{"compound": "calcio-olivine (Ca₂SiO₄)", "method": "HSE06", "theoretical least direct gap [eV]": 6.11}
{"compound": "Dy₂O₃", "space_group": "P4₂/nmc, tetragonal", "method": "HSE06", "remark": "4f levels left out", "theoretical least direct gap [eV]": 5.02, "experiment": "Dy2O3 (Ia-3): band gap 4.9 eV (optical edge)"}
{"compound": "MoW₃Ta₃LaS₁₄", "space_group": "P-6, hexagonal", "method": "HSE06", "theoretical least direct gap [eV]": 1.92, "theoretical band gap with spin-orbit coupling [eV]": 1.47}
{"compound": "AlF₃", "space_group": "Pnma, orthorhombic", "method": "HSE06", "theoretical least direct gap [eV]": 9.14, "experiment": "AlF3 (R-3c): band gap 11.0 eV (approximate value)"}
{"compound": "K₁₅NaZn₈Ge₈O₃₃", "space_group": "P1, triclinic", "method": "HSE06", "theoretical least direct gap [eV]": 4.60}
{"compound": "SnGdI₈O₂₃Cl", "space_group": "P1, triclinic", "method": "HSE06", "theoretical least direct gap [eV]": 3.93}
{"compound": "Nb₂AgF₁₂", "space_group": "P-1, triclinic", "method": "HSE06", "theoretical least direct gap [eV]": 3.28, "theoretical band gap with spin-orbit coupling [eV]": 3.23}
{"compound": "ordered Hf₀.₅Zr₀.₅O₂", "space_group": "P-4m2, tetragonal", "method": "HSE06", "theoretical least direct gap [eV]": 6.04, "theoretical band gap with spin-orbit coupling [eV]": 5.96}
{"compound": "AgHg2GaS4", "space_group": "P42/n", "method": "r2SCAN", "theoretical least direct gap [eV]": 2.30}
{"compound": "Mg4ZnO5", "space_group": "R-3m", "method": "HSE06", "theoretical least direct gap [eV]": 5.31, "density [g/cm³]": 4.30, "energy above competing phases [meV/atom]": 26}
{"compound": "SbSeO₃F₃", "space_group": "P-1, triclinic", "method": "vdW-DF-cx", "theoretical least direct gap [eV]": 3.13}
{"compound": "Sr₂Si₅N₈", "space_group": "Pmn2₁, orthorhombic", "method": "HSE06", "theoretical least direct gap [eV]": 4.50, "experiment": "optical gap 4.4 eV (approximate, reflection spectrum)"}
{"compound": "MgZnNiO3", "space_group": "P3m1", "method": "HSE06", "theoretical least direct gap [eV]": 4.02, "density [g/cm³]": 5.80, "energy above competing phases [meV/atom]": 57}
{"compound": "Pt₄SrP₆", "space_group": "C2/c, monoclinic", "method": "HSE06", "theoretical least direct gap [eV]": 0.96, "theoretical band gap with spin-orbit coupling [eV]": 0.84}
{"compound": "InZnNaS₃", "space_group": "R3m, rhombohedral", "method": "HSE06", "theoretical least direct gap [eV]": 3.13, "theoretical band gap with spin-orbit coupling [eV]": 3.05}
{"compound": "ZnLaAsO", "space_group": "R-3m, rhombohedral", "method": "HSE06", "theoretical least direct gap [eV]": 1.66, "theoretical band gap with spin-orbit coupling [eV]": 1.55, "experiment": "ZnLaAsO (phase not stated): band gap 1.5 eV (approximate); ZnLaAsO (tetragonal ZrCuSiAs-type, P4/nmm): band gap 1.5 eV (quoted from earlier work)"}
{"compound": "KCu3Ni3In(P2O7)4", "space_group": "P2", "method": "r²SCAN+U", "theoretical least direct gap [eV]": 1.98}
{"compound": "TiZrSr₂N₄", "space_group": "P4/nmm, tetragonal", "method": "HSE06", "theoretical least direct gap [eV]": 2.11, "theoretical band gap with spin-orbit coupling [eV]": 2.08}
{"compound": "Sn₂Zn₇K₂As₈", "space_group": "P-4m2, tetragonal", "method": "r²SCAN+rVV10", "theoretical least direct gap [eV]": 0.08}
{"compound": "TiAlLaSrO₆", "space_group": "R3, rhombohedral", "method": "HSE06", "theoretical least direct gap [eV]": 4.67, "theoretical band gap with spin-orbit coupling [eV]": 4.61}
{"compound": "ZnAg₂SiO₄", "space_group": "Pc, monoclinic", "method": "HSE06", "theoretical least direct gap [eV]": 2.33, "theoretical band gap with spin-orbit coupling [eV]": 2.18}
{"compound": "orthorhombic AlLuO₃", "method": "SCAN", "theoretical least direct gap [eV]": 6.68}
{"compound": "Mg₂As₂O₇", "space_group": "C2, monoclinic", "method": "HSE06", "theoretical least direct gap [eV]": 5.52}
{"compound": "Ti₃Bi₄O₁₂", "space_group": "I-43d, cubic", "method": "HSE06", "theoretical least direct gap [eV]": 5.16, "theoretical band gap with spin-orbit coupling [eV]": 4.35, "experiment": "Ti3Bi4O12 (phase not stated): band gap 3.1 eV"}